AgVO3 (C2/c): calculated and measured properties

Volume: calculated: PBE 16.06 Å³/atom; PET-OMAD-S (machine-learned potential) 14.32 Å³/atom; r2SCAN 15.09 Å³/atom | lab: 14.08 Å³/atom (diffraction)